According to r²SCAN+U, scaled to measurement, Br7 Ga1 Mg1 Zn1 (Cc) has a Mn²⁺ emission energy (r2SCAN+U) of 1.95 eV.
According to r²SCAN+rVV10, Br1 Cl4 Cs3 Tb2 Te2 (Pmmn) has a volume of 36 Å³ per atom.
According to r²SCAN+rVV10, Cs1 Mn1 O4 (Pnma) has a volume of 18 Å³ per atom. Experimentally, it has a volume of 19.32 Å³/atom (diffraction).
At the r²SCAN level, Ga1 O6 Pt2 (P4_2/mnm) shows a net magnetization of 0.1 μB/atom.
According to r²SCAN, Mg1 Rh2 Zr1 (P6_3/mmc) has a bulk modulus of 145 GPa.
According to r²SCAN, an O interstitial (O_i) in Ca1 O4 Rb2 Si1 (Pca2_1) has a binding energy for single-O insertion of 0.05 eV, an effective volume of one added oxygen atom of -18.2 Å³ and a ΔM_tot of the cell on adding one O atom of 0.00 μ_B.
At the r²SCAN level, Br1 Hf2 I1 N2 (P2_1/m) shows an E_form of -1.8 eV per atom.
According to r²SCAN+rVV10, La3 O7 Pa1 (Cmcm) has a volume of 16 Å³ per atom.
According to r²SCAN+rVV10, BaLa8 (C2/m) has a crystal density of 5.95 g/cm3, a decomposition energy (negative if stable) of 36 meV atom⁻¹, an E_coh of 3.99 eV per atom and a D(EF) of 1.11 per eV per atom.
According to r²SCAN, Al1 Fe6 Ga2 (C2/m) has a net magnetization of 1.7 μB/atom.
At the r²SCAN level, Ca39 O40 Ru1 (P4/m) shows a modulus of rigidity of 82 GPa and a Young's modulus of 200 GPa.
At the HSE06 level, O7 Tc1 Y3 (C222_1) shows a calculated min. direct gap of 1.99 eV.
At the r²SCAN level, antiperovskite Mn3NiN (Pm-3m) shows a modulus of rigidity of 85 GPa and a Young's modulus of 212 GPa.
At the r²SCAN level, C4 N1 Nb5 (I4/m) shows a bulk modulus of 306 GPa.
According to DD-r²SCANH with spin-orbit coupling, As1 Li1 O6 Te1 (P4_2nm) has a DD-r²SCANH Eg(min. direct) − Eg(fundamental) of 0.00 eV.
According to r²SCAN, the Ag1 Hf1 Se4 Y1(210) surface (P4_122) has a γ_surf of 0.6 J/m².
At the HSE06 level, Na8Li2H(CH3)(CN2)4 (P-1) shows a calculated E_gap of 4.9 eV.
According to r²SCAN, α-V2O5 (Pmmn) has a modulus of rigidity of 35 GPa and a Young's modulus of 88 GPa.
At the r²SCAN level, In7 Ir8 K15 O30 (C2/m) shows an E_form of -1.4 eV per atom.
According to r²SCAN, the Al1 K1 P2(001) surface (P2_12_12_1) has a VBM depth below vacuum of 2.1 eV.
According to r²SCAN, Ce4PtO9 (Fmmm) has a net magnetization of 0.0 μB/atom.
According to r²SCAN, Mg2IrCu3 (P63/mmc) has an E_form of -0.2 eV per atom.
At the r²SCAN+rVV10 level, Ag2 Ge1 Hg1 Te4 (I-4) shows an E_form of -0.1 eV per atom.
According to r²SCAN+rVV10, Mg1 O48 Si21 V2 (C2) has a net magnetization of 0.0 μB/atom.